Computed values

- Ir2NiGe4 (C2/m, #12): DFT-HSE06 (remark: doubtful: it includes the strain energy of another functional's geometry) heat of formation -0.32 eV per atom
- Ba3InSe4Br (Fmmm, #69), Sb on the Se site, 1 in every 16 substituted: DFT-r2SCAN total spin moment per cell 1 μB, highest spin moment of any atom 0.298 μB
- Nb2WMo (P4/mmm, #123), neutral W-on-Mo antisite, calculated in a cell of 32 atoms: rev-vdW-DF2 density of states within about 0.4 eV of the Fermi energy 0.645 states/eV per atom
- PdAg3 (Pmmn, #59): PET-OMat-S (machine-learned potential) heat of formation -0.06 eV per atom
- Ta4W5 (I4/mmm, #139), (101)-oriented surface, slab thickness = 9.1 Å: r2SCAN+SOC density of states within about 0.2 eV of the Fermi energy 0.790 states/eV per atom
- SrAuP (P2_13, #198), (110)-oriented surface, slab thickness = 9.3 Å: HLE16 E_vac − E_CBM 1.96 eV
- CoPt2Cu (R3m, #160): DFT-PBEsol (remark: without LO-TO splitting) highest Γ-point phonon frequency 275 cm⁻¹
- magnesium metaniobate (P2_1/c, #14): TM theoretical largest eigenvalue gap in the neighborhood of the Fermi level 3.090 eV, theoretical highest occupied to lowest unoccupied eigenvalue gap 3.090 eV [experiment: MgNb2O6 (Pbcn): optical gap = 4.2 eV (single crystal, 15 K, optical absorption edge)]
- MgCu6O8 (Fm-3m, #225), neutral Mg-on-Cu antisite, calculated in a cell of 30 atoms: DFT-r2SCAN density of states within about 0.4 eV of the Fermi energy 0.394 states/eV per atom
- Ti3Ru2Pt (P4/mmm, #123): DFT (LDA) density of states within about 0.2 eV of the Fermi energy 0.960 states/eV per atom
- CuNiZn2Ge (P2/m, #10): HSEsol density of states within about 0.4 eV of the Fermi energy 0.204 states/eV per atom
- Rh3Ga5 (P-1, #2), Pb on the Ga site (site 3 of 5), 1 in every 20 substituted: DFT-HSE06 ΔE_sub 2.05 eV
- cementite-type Cr3C, (001)-oriented surface, slab thickness = 4.5 Å: DFT-PBEsol vacuum work function 4.66 eV
- TiFeIrGa (F-43m, #216): MACE-MPA-0 (machine-learned potential) frequency of the lowest Γ-point optical mode (negative values denote imaginary frequencies) 170.6 cm⁻¹
- Ag2V3S6Se (P31m), neutral Ag-on-V antisite, 36-atom cell: DFT-r2SCAN mean outward NN displacement Δr around the defect 0.172 angstrom, largest displacement magnitude among host-lattice atoms 0.362 angstrom
- magnesium tungsten oxide (I4_1/a, #88): DFT-PBEsol heat of formation -2.40 eV per atom [experiment: MgWO4 (monoclinic, P2/c): formation enthalpy = -1533.9 kJ/mol (298 K)]
- MgNiO2 (Pmmm), F substituting for O (next to 4 Mg and 2 Ni), 1 in 24: DFT-r2SCAN a-axis length 2.962 angstrom, b lattice parameter 2.964 angstrom, cell parameter along the c axis 4.192 angstrom, average of the 6 shortest interatomic distances from the doping site 2.185 angstrom, volume change per atom 1.054 %
- L21 TiMn2Al: vdW-DF-cx (remark: doubtful) net magnetic moment μ 0.74 Bohr magnetons per atom
- lautite (CuAsS), Cl on the S site, 1 in every 8 substituted: DFT-PBEsol density of states within about 0.4 eV of the Fermi energy 0.205 states/eV per atom
- YAl3O6 (C2/c), (001) surface, 10.2 Å film: DFT-HSE06 theoretical E_gap 5.30 eV
- ScInS3, neutral Sc vacancy in a sheet, 20-atom cell: TASK (remark: doubtful: the cell, or its vacuum, may be too small for this result) ionization energy 6.55 eV
- iridium diphosphide (P2_1/c, #14): DFT (LDA) theoretical smallest direct gap 1.500 eV
- Sc2ZrPd3 (P4/mmm, #123): r2SCAN+D3(BJ) density of states within about 0.4 eV of the Fermi energy 0.815 states/eV per atom
- Mg3Zn4O7 (C2, #5), Cl on the O site (site 3 of 4), 1 in every 14 substituted: SevenNet-l3i5 (machine-learned potential) ΔE_sub 2.14 eV